First-principles data

When interstitial He in Hf4CO (P21/c) is calculated with r2SCAN, the binding energy of a single interstitial He atom is -2.87 eV, the relaxation volume Ω_rel of an interstitial helium atom is 4.2 Å3 and the ΔM_tot of the cell on adding one He atom is 0.00 Bohr magnetons.

We ran r2SCAN on the (100) surface of Ti (Fm-3m) and found that its WF is 4.0 eV. As measured, Ti (P63/mmc) has a work function of 4.3 eV.

We ran r2SCAN+rVV10 on La4Al3O10 (I4/mmm) and found that its E_form is -3.6 eV per atom.

When delta-Pd2Al3 (P-3m1) is calculated with r2SCAN, the B0 is 141 GPa.

We ran HSE06+D3 on hafnium trisulphide (P2₁/m, #11) and found that its E_form is -1.4 eV per atom.

When the (221) surface of Ti3Zn2N (P4132) is calculated with RPBE (remark: on the Zn side of (221)), the activation barrier Ea for dissociating gaseous N₂ on the surface, calculated with the RPBE functional is 0.00 eV.

We ran G0W0 with spin-orbit coupling on tetragonal SrSnO3 (I4/mcm) and found that its calculated electronic band gap is 4.1 eV. In the lab, SrSnO3 (Pnma) shows an optical gap of 4.1 eV (roughly, an indirect gap, at an unstated temperature).

When SrLa₄Si₃O₁₃ (P6₃, #173) is calculated with an optimally tuned hybrid (PBE-based, with a spin-orbit correction), the calculated lowest direct band gap minus fundamental band gap from the optimally tuned hybrid is 0.00 eV.

We ran RPA on RPBE's orbitals, for r2SCAN's lowest face on burnt lime and found that its RPA surface energy is 0.84 J/m².

We ran r2SCAN on a (1 0 0) slab of MgCuAs (Pnma, #62) (remark: may be polar) and found that its γ_surf is 0.8 J/m².

When a (1 1 1) slab of orthorhombic SrNbO₃ is calculated with r2SCAN+rVV10, the γ_surf is 1.7 J/m².

We ran r2SCAN+U on YSc₇Cr₈Te₈O₄₈ (P1̄, #2) and found that its atomic volume is 11 Å^3/atom.